Calculations on ScLuAl2O6 (space group R3) with DFT (PBEsol) yield a hole conductivity effective mass (directional harmonic mean) of 2.683 m_0.
With DFT (PBE), we obtain for a sheet of ZrTiSnS₆ an ionization potential of 6.33 eV.
With SevenNet-0 (machine-learned potential), we obtain for BiIn₂GaSe₆ (space group R3, No. 146) an elastic modulus C44 of 6.99 GPa.
Calculations on BAlN2 (space group Cm) with RPBE yield a cell volume per atom of 8.4 Å³/atom.
Calculations on GdRu₂Ge₂ (space group I4/mmm, No. 139) (on the lattice of GdFe2Ge2) with DFT (PBEsol) (remark: doubtful) yield a magnetic moment per atom of 1.42 μB per atom. In experiments on unstrained GdRu2Ge2 (I4/mmm), the saturation moment per atom is 1.4 μB (in a saturating field, 2 K, vibrating-sample magnetometry).
Calculations on ordered Na₀.₇₅Li₀.₂₅Br₀.₂₅Cl₀.₇₅ (space group Imm2, No. 44) with DFT (PBE) (remark: doubtful) yield a hole conductivity effective mass (directional harmonic mean) of 2.274 m_0.
Calculations on ordered Sn₁.₅Ge₀.₅C (space group P3m1, No. 156) with DFT (PBE) yield an electronic DOS in a window of about ±0.4 eV centered on the Fermi energy of 0.164 states/eV per atom.
Calculations on BC8 elemental silicon with SCC-DFTB (tight binding) yield an isotropic aggregate VS of 4.696 km s⁻¹ and a Debye temperature from elastic wave velocities of 587.8 K. In experiments on it, the Debye temperature is 517 K (polycrystal, calorimetric, low-temperature heat capacity). In experiments on Si (diamond, Fd-3m), the transverse speed of sound is 5845 m/s (298 K).
With DFT (PBE), we obtain for BaZnSbF (space group P4/nmm, No. 129) an elastic modulus C44 of 7.34 GPa, a VRH Poisson's ratio of 0.358, a polycrystalline longitudinal elastic wave velocity vl of 3.193 km s⁻¹, an isotropic aggregate VS of 1.502 km s⁻¹ and a Debye temperature from elastic wave velocities of 172.9 K.
With HSE06@PBE, we obtain for ordered AlSe₀.₆₂₅S₀.₃₇₅ (space group Pm, No. 6) (+2.4% biaxial strain in the (001) plane) a theoretical Eg (direct) of 1.732 eV.
Calculations on a sheet of ScCl3 (on the lattice of FeCl3) with DFT (PBE) yield an average nearest-neighbor distance of 2.481 Å, a separation of the outermost nuclei along the surface normal of 2.908 Å and an average Sc-site bond length (6 nearest neighbors) of 2.481 Å.
Calculations on Zr₂GeO₆ (space group P3̄m1, No. 164) with DFT (PBE) yield a lowest optical-branch frequency at the BZ center (negative for an imaginary mode) of -50.10 1/cm.
With WC, we obtain for samarium(II) sulfide (space group Fm3̄m, No. 225) (+1% uniaxial strain along [110]) an electronic DOS in a window of about ±0.2 eV centered on the Fermi energy of 3.894 states/eV per atom, a Fermi velocity averaged over the Fermi surface of 0.533 10⁵ m/s, a DOS spin polarization near EF of 95.60 % and a maximum local spin moment of 5.631 μB.
With AM05, we obtain for B1 magnesium telluride an effective mass of electrons of 0.21 m_0.
With PET-OMat-S (machine-learned potential), we obtain for fluorite-type tin(IV) oxide (on the lattice of ZrO2) an isotropic shear modulus μ (Hill approximation) of 51.63 GPa, an E_VRH of 143.0 GPa, an elastic modulus C11 of 474.4 GPa, an elastic modulus C12 of 73.31 GPa, an elastic modulus C44 of 10.43 GPa and a VRH Poisson's ratio of 0.385. As measured, unstrained SnO2 (P42/mnm) has a shear modulus of 101.8 GPa (single crystal, average of measured elastic constants), a Young's modulus of 263 GPa (298 K) and a Poisson's ratio of 0.291 (polycrystal, 293 K).
Calculations on nickel with MEAM (force field) yield a cell volume per atom of 10.9 Å³/atom. As measured, it has a volume of 10.94 Å³/atom (293 K, diffraction).
With r2SCAN meta-GGA, we obtain for K₂Co₂Si₂O₇ (space group P3̄1m, No. 162) a magnetic moment per atom of 0.46 μB per atom.
Calculations on strontium cerium oxide (space group P3m1, No. 156) (+1.6% biaxial strain in the (0001) plane) with DFT (PBE) yield a static εr of 33.6.
Calculations on rutile HfO2 (space group P42/mnm) with MACE-MPA-0 (machine-learned potential) yield an energy per atom referenced to the C2/m structure of -25.19 meV per atom.
Calculations on Ti₂CoNiGe₂ (space group Pmn2₁, No. 31) (-1.2% biaxial strain in the (001) plane) with PET-OMat-S (machine-learned potential) yield an energy relative to the unstrained structure of 2.759 meV per atom and an average in-plane normal stress (+ tensile, − compressive) of -2.711 GPa.
With PET-MAD-S 1.6 (machine-learned potential), we obtain for WGeSiO₆ (space group P2, No. 3) (+2% biaxial strain in the (001) plane) an energy relative to the unstrained structure of 5.693 meV per atom and an average in-plane normal stress (+ tensile, − compressive) of 2.867 GPa.
Calculations on Hf₃NbO₈ (space group Amm2, No. 38) with r2SCAN meta-GGA yield a density of 9.640 g/cm^3, an average nearest-neighbor distance of 2.040 Å, a length of lattice vector a of 3.561 Å, a cell parameter along the b axis of 7.111 Å, a cell parameter along the c axis of 10.29 Å and an average Nb-site bond length (4 nearest neighbors) of 2.029 Å.
Calculations on CdSnSSe (space group Pmm2, No. 25) (on the lattice of PbSnSSe) with DFT (PBE) yield an electronic DOS in a window of about ±0.2 eV centered on the Fermi energy of 0.125 states/eV per atom.
Calculations on ZrTaC₂ (space group R3̄m, No. 166) (+3.6% shear strain between [0001] and [1-100]) with DFT (PBEsol) yield an electronic DOS in a window of about ±0.2 eV centered on the Fermi energy of 0.292 states/eV per atom and a Fermi velocity averaged over the Fermi surface of 7.091 10⁵ m/s.
Calculations on BT2 (space group C2, No. 5) (-2.4% biaxial strain in the (100) plane) with DFT (PBEsol) yield a longest Ti–neighbour distance in the first coordination sphere of 2.143 Å and an out-of-plane strain normal to (100) of 1.782 %.
Calculations on Na₂Mn₂AsBi (space group P4mm, No. 99) with DFT (PBE) yield an electronic DOS in a window of about ±0.2 eV centered on the Fermi energy of 0.618 states/eV per atom, a DOS spin polarization near EF of -22.99 % and a maximum local spin moment of 3.694 μB.
With DFT (PBEsol), we obtain for Pt2Si (space group I4/mmm) (-1% biaxial strain in the (001) plane) an out-of-plane strain normal to (001) of 1.243 %.
With PET-MAD-S 1.6 (machine-learned potential), we obtain for Al3P2As (space group P3m1) an isotropic shear modulus μ (Hill approximation) of 44.79 GPa, an E_VRH of 112.2 GPa, an elastic modulus C11 of 143.7 GPa, an elastic modulus C12 of 45.63 GPa, an elastic modulus C13 of 36.32 GPa and an elastic modulus C33 of 154.5 GPa.
With r2SCAN meta-GGA, we obtain for KLaTi2O6 (space group Pmm2) (on the lattice of KLaHf2O6) an effective mass of electrons of 1.48 m_0.
Calculations on TiMo (space group Pm3̄m, No. 221) with SevenNet-l3i5 (machine-learned potential) yield a Debye temperature from elastic wave velocities of 335.1 K.
With DFT (PBEsol), we obtain for ordered Cd₀.₅Hg₀.₅S₀.₅Te₀.₅ (space group P3m1, No. 156) an elastic modulus C44 of 10.89 GPa, a VRH Poisson's ratio of 0.375, a polycrystalline longitudinal elastic wave velocity vl of 3.130 km s⁻¹, an isotropic aggregate VS of 1.398 km s⁻¹ and a Debye temperature from elastic wave velocities of 151.6 K.
With r2SCAN meta-GGA, we obtain for CaTiO3 (space group R3m) a theoretical Eg (direct) of 3.540 eV. When CaTiO3 (orthorhombic perovskite, Pnma) is measured, the smallest direct gap is 3.5 eV (Gamma-Gamma, approximate).